DFT results

TPSS predicts that NbTa$_{2}$HfN$_{4}$ [No. 65] (pressure: 6 GPa) has a calculated band gap of 0.00 eV.

GGA-PBE predicts that Ti$_{2}$ZrHfO$_{8}$ [No. 119] (remark: doubtful: it includes the strain energy of another functional's geometry) has an energy of formation of -3.21 eV per atom.

LDA gives wurtzite InSb [No. 186] (-0.5% equibiaxial strain in (0001)) a volume of 33.7 Å³ per atom. In the lab, unstrained InSb (F-43m) shows a volume of 33.85 Å³/atom (diffraction).

GGA-PBE predicts that SnBaO$_{2}$Cl$_{2}$ [No. 99] (remark: doubtful: it includes the strain energy of another functional's geometry) has an energy of formation of -1.64 eV per atom.

LDA predicts that Co$_{5}$Ir [No. 65] (-3% uniaxial strain parallel to [100]) has a net moment of 1.11 μB per atom.

r²SCAN predicts that Y$_{4}$Sb$_{2}$Se$_{3}$ [No. 215] (remark: doubtful: the gap is so narrow that the bands may be inverted) has a mean electron mass of 0.14 electron masses.

GGA-PBE gives wurtzite GaN [P63mc] (+3% biaxial strain in the (11-20) plane, other dimensions held) a calculated smallest direct gap of 1.215 eV. Measurements on unstrained GaN (P63mc) find a band gap of 3.39 eV (bulk).

GGA-PBEsol predicts that Zn$_{2}$PI [No. 156] has a volume of 25.1 Å³ per atom.